Q: What does r²SCAN+rVV10 give for a sheet of Sb2Te3 (space group R-3m) (1 layer)?
A: The calculated smallest valence-to-conduction band gap at the same k-point is 1.018 eV.

Task: estimate the PBE0@PBE result for a 2D sheet of CdSbSe<sub>3</sub> (space group C2/m) (1 layer).
Answer: calculated smallest valence-to-conduction band gap at the same k-point 2.298 eV

Q: What does r2SCAN give for an ordered In<sub>0.5</sub>Al<sub>0.5</sub>P(100) slab (space group Pmn2<sub>1</sub>) (4.0 Å film)?
A: The calculated smallest valence-to-conduction band gap at the same k-point is 2.539 eV.
Experimentally, In0.5Al0.5P (zincblende random alloy, F-43m) has a smallest direct gap of 2.6 eV (film, low-temperature optical absorption).

Task: estimate the r2SCAN result for ordered Ge<sub>0.75</sub>Si<sub>0.25</sub> (space group C2/m).
Answer: calculated smallest valence-to-conduction band gap at the same k-point 0.784 eV